DFT results

BST50 in Amm2, (001) plane strained biaxially by -2.4% by HSE -> calculated E_g 3.50 eV [experimental value: Ba0.5Sr0.5TiO3 (alloy, Pm-3m): optical gap = 3.2 eV (film, spin-coated at 8000 rpm on Si, annealed at 850 C, Tauc plot from reflectance)]
WMoSe2Te2, nanosheet by GGA-PBE -> enthalpy of formation -0.38 eV atom⁻¹
MgCdS2 in R-3m by GGA-PBEsol -> average volume per atom 18.6 A^3/atom
YbMg2Bi2 in P-3m1, (0001)-plane biaxial strain: +2.4%, cell clamped out of plane by GGA-PBE -> wavenumber of the lowest-lying optical phonon at the Brillouin zone centre (negative if imaginary) 51.87 1/cm
m-lithium metazirconate, (001) plane strained biaxially by +3% by RPBE -> calculated E_g 4.00 eV [experimental value: unstrained Li2ZrO3 (C2/c): smallest direct gap = 5.5 eV (powder, UV-vis diffuse reflectance)]
RhCo in R-3m by LAK -> net magnetization 1.53 Bohr magnetons per atom
Ga4TeSe3 in P3m1 by PBE+D3(BJ) (remark: without LO-TO splitting) -> highest-frequency Γ mode without LO–TO splitting 296 1/cm
SnSi2O6 in C2, -1.5% biaxial strain in the (001) plane by GGA-PBEsol -> average volume per atom 13.8 A^3/atom
alpha-AlHO2 by GGA-PBEsol -> calculated E_g 5.49 eV
WSSe in P-3m1 by PBE+D3(BJ) -> G_VRH 46.58 GPa, VRH Young's modulus 111.6 GPa, elastic modulus C11 226.2 GPa, elastic modulus C12 43.97 GPa, elastic modulus C13 11.96 GPa
Nb3VC4 in Pm-3m by SevenNet-0 (machine-learned potential) -> enthalpy of formation -0.43 eV atom⁻¹
LuScO2Br2 in P4mm by LDA (remark: doubtful: it includes the strain energy of another functional's geometry) -> enthalpy of formation -3.16 eV atom⁻¹
cubic perovskite CsCaF3 in Pm-3m by r²SCAN -> compression modulus 56 GPa [experimental value: bulk modulus = 50.9 GPa (from measured elastic constants)]
Co3GaN in Pm-3m by PET-OMat-S (machine-learned potential) -> enthalpy of formation -0.17 eV atom⁻¹
TaSiC2 in P3m1, on the lattice of TiSiC2 by GGA-PBE -> electronic density of states near the Fermi level (within about 0.2 eV) 0.463 states/eV per atom, average v_F 3.627 10⁵ m/s
NaLi2Bi3S6 in C2/m, (010) plane strained biaxially by +3% by GGA-PBE -> distance from sulfur to the furthest atom in its first coordination sphere 2.990 Å, ε_⊥ (normal to the (010) plane) -1.499 %
HZO in P-4m2, +2.25% shear, axes [110] and [001] by GGA-PBE -> CBM effective mass 0.92 m₀
GaAl in R-3m, (0001)-plane biaxial strain: -3%, cell clamped out of plane by rSCAN (remark: doubtful: the k-mesh, or the interpolation on it, may be too coarse) -> elastic strain energy 17.63 meV per atom, ⟨σ_∥⟩ (tension positive) -5.594 GPa
SrCaCd4Sb4 in P-3m1, -1% biaxial strain in the (0001) plane by GGA-PBEsol -> unit-cell parameter a 4.627 Å, c 15.34 Å, ρ_calc 6.214 g/cm^3, average nearest-neighbour interatomic distance 2.930 Å, minimum distance from Ca to its nearest neighbors 3.202 Å, distance from calcium to the furthest atom in its first coordination sphere 3.202 Å
Si3C2Sn in P3m1 by rev-vdW-DF2 -> enthalpy of formation 0.09 eV atom⁻¹
TaV3O8 in Pmmm by LDA -> net magnetization 0.33 Bohr magnetons per atom
Si5Ge3 in P-43m by GGA-PBEsol -> average volume per atom 20.9 A^3/atom
NiFe2 in I4/mmm by MEAM (force field) -> compression modulus 174 GPa [experimental value: NiFe2 (alloy, Fm-3m): bulk modulus = 101.6 GPa (298 K, adiabatic)]
lead titanium oxide in I4/mcm, pressurized to 16 GPa by PBE0 -> calculated E_g 3.44 eV
ReSeO6 in P6/mmm by GGA-PBEsol -> enthalpy of formation -0.92 eV atom⁻¹
SiGe in Cm, +3% shear, axes [010] and [001] by GGA-PBE -> CBM effective mass 0.28 m₀
Pt2PdRuGe2Si2 in Pm by r²SCAN -> electronic density of states near the Fermi level (within about 0.2 eV) 0.266 states/eV per atom
CuAu-type InGaAs2 by PET-OMAD-S+D3(BJ) (machine-learned potential) -> G_VRH 28.65 GPa, VRH Young's modulus 74.66 GPa, elastic modulus C11 108.9 GPa, elastic modulus C12 28.56 GPa, elastic modulus C13 50.99 GPa, elastic modulus C33 89.95 GPa
Lu2GaAlO6 in Cm by WC (remark: doubtful: it includes the strain energy of another functional's geometry) -> enthalpy of formation -2.89 eV atom⁻¹
quartz-type beryllium fluoride in P3_121 by HSE06@PBE -> calculated lowest direct bandgap 10.60 eV
PtNi2Si6 in P-3m1 by rVV10 -> enthalpy of formation -0.23 eV atom⁻¹
γ-Nb4N3, (001) plane strained biaxially by +3% by LDA -> electronic density of states near the Fermi level (within about 0.2 eV) 0.430 states/eV per atom